{"compound": "ordered Cd0.2Zn0.8S0.8Se0.2", "space_group": "R3m", "system": "+2.25% [1-100]/[0001] shear strain", "method": "DFT-PBEsol", "calculated band gap [eV]": 0.5}
{"compound": "GeHfO7Y2", "space_group": "Cm", "system": "under 2.5 GPa pressure", "method": "r²SCAN+rVV10", "calculated band gap [eV]": 2.9}
{"compound": "1T-TiSe2", "space_group": "P-3m1", "system": "+3% biaxial strain in the (0001) plane, other dimensions held", "method": "DFT (LDA)", "calculated band gap [eV]": 0.0, "experimental value": "unstrained TiSe2 (1T, normal state (1x1x1), P-3m1): band gap = 0.08 eV (300 K, ARPES)"}
{"compound": "cesium peroxide (CsO)", "space_group": "Immm", "method": "WC", "calculated band gap [eV]": 1.8}
{"compound": "B5N8Sb3", "space_group": "Pmm2", "system": "under 1 GPa pressure", "method": "PBE+D2", "calculated band gap [eV]": 0.0}
{"compound": "rutile GeO2", "space_group": "P42/mnm", "system": "+2% uniaxial strain along [100], other dimensions held", "method": "DFT-PBE", "calculated band gap [eV]": 1.4, "experimental value": "unstrained GeO2 (rutile, P42/mnm): band gap = 4.68 eV (10 K, optical absorption)"}
{"compound": "I6KPtRb", "space_group": "F-43m", "system": "uniaxial strain ε = +1.5% along [111]", "method": "DFT-PBEsol", "calculated band gap [eV]": 0.2}
{"compound": "NiPtRu2", "space_group": "P3m1", "system": "(0001)-plane biaxial strain: -0.5%", "method": "DFT (LDA)", "calculated band gap [eV]": 0.0}